First-principles data

MACE-MPA-0 (machine-learned potential) predicts that Mn6FeCo5 in No. 71 has a mean atomic volume of 11.8 Å3/atom.
PET-OMat-S (machine-learned potential) predicts that SnTe3 in No. 129 has a mean atomic volume of 32.8 Å3/atom.
LDA predicts that LaCdIn2Al4 in P4/mmm has a mean atomic volume of 21.9 Å3/atom.
r²SCAN gives Sn3Si6C in No. 44 (biaxial ε∥ = +1%, (001) plane) a mean atomic volume of 22.0 Å3/atom.
r²SCAN+rVV10 gives PdPtSe2O6 in P-1 a mean atomic volume of 14.9 Å3/atom.
r²SCAN gives Rb2TlLuCl6 in No. 123 a mean atomic volume of 35.6 Å3/atom.
When C4HN5 (P21/c) at ambient pressure is measured, the volume is 12.72 Å³/atom (200 K, diffraction). rVV10 gives C4HN5 in No. 14 (4 GPa) a mean atomic volume of 10.5 Å3/atom.
PET-OMat-S (machine-learned potential) predicts that HfVPd10 in No. 12 has a mean atomic volume of 15.4 Å3/atom.
r²SCAN+D3(BJ)-ATM predicts that Sc3TiSn2N2 in P3m1 (+0.8% biaxial strain in the (0001) plane) has a mean atomic volume of 16.2 Å3/atom.
r²SCAN+D3(BJ) predicts that Sn3S5Se in No. 156 has a mean atomic volume of 22.9 Å3/atom.
GGA-PBEsol gives Ir3Co in No. 44 (parallel (FM) spin order) a mean atomic volume of 13.4 Å3/atom.
MACE-MPA-0 (machine-learned potential) gives Ba2AlBiO6 in No. 225 a mean atomic volume of 14.1 Å3/atom.
GGA-PBEsol gives Ge2Bi2Se5 in No. 8 a mean atomic volume of 26.4 Å3/atom.
GGA-PBEsol gives ordered Si0.5Ge0.5 in No. 119 a mean atomic volume of 16.7 Å3/atom.
r²SCAN gives NiAg2Cu5 in Pmmm a mean atomic volume of 12.9 Å3/atom.
PET-OMat-S (machine-learned potential) predicts that lanthanum fluoride selenide (LaSeF) in No. 194 (biaxial ε∥ = +2%, (0001) plane) has a mean atomic volume of 21.9 Å3/atom.
r²SCAN+rVV10 gives ordered SnSe0.25S0.75 in No. 2 a mean atomic volume of 24.9 Å3/atom.
GGA-PBEsol predicts that Ta2MoGe2Si4 in No. 5 (6 GPa) has a mean atomic volume of 14.1 Å3/atom.
GGA-PBEsol gives MnNi2As in No. 123 (biaxial ε∥ = -1.6%, (001) plane) a mean atomic volume of 11.4 Å3/atom.
r²SCAN predicts that TiPd2 in I4/mmm (+3% uniaxial strain along [100]) has a mean atomic volume of 15.2 Å3/atom.
Experiment gives unstrained In6WO12 (R-3) a volume of 12.19 Å³/atom (diffraction). MACE-MPA-0 (machine-learned potential) gives In6WO12 in No. 148 (biaxial ε∥ = +2.4%, (10-10) plane) a mean atomic volume of 13.2 Å3/atom.
r²SCAN predicts that Ba2Bi2Se7 in No. 74 has a mean atomic volume of 32.6 Å3/atom.
GGA-PBEsol gives L12 PtNi3 (biaxial ε∥ = -1%, (111) plane) a mean atomic volume of 11.5 Å3/atom.
SevenNet-l3i5 (machine-learned potential) gives Mg2Sc2O5 in No. 194 a mean atomic volume of 12.5 Å3/atom.
PET-MAD-S 1.6 (machine-learned potential) predicts that La2YSbAs in No. 26 has a mean atomic volume of 29.5 Å3/atom.
MACE-MPA-0 (machine-learned potential) gives SrCd2P2 in No. 164 a mean atomic volume of 24.4 Å3/atom.
r²SCAN predicts that CsCuTlBi in No. 160 has a mean atomic volume of 35.1 Å3/atom.
r²SCAN predicts that Hg3ZnS2Te2 in No. 156 has a mean atomic volume of 29.0 Å3/atom.
GGA-PBEsol gives WMoPAs3 in No. 8 a mean atomic volume of 16.0 Å3/atom.
PET-OMAD-S (machine-learned potential) gives NbPt2Al in No. 225 a mean atomic volume of 15.7 Å3/atom.
rev-vdW-DF2 gives CrAsSe4 in No. 12 (parallel (FM) spin order) a mean atomic volume of 21.2 Å3/atom.
r²SCAN gives SrAuSn2 in No. 63 a mean atomic volume of 27.7 Å3/atom.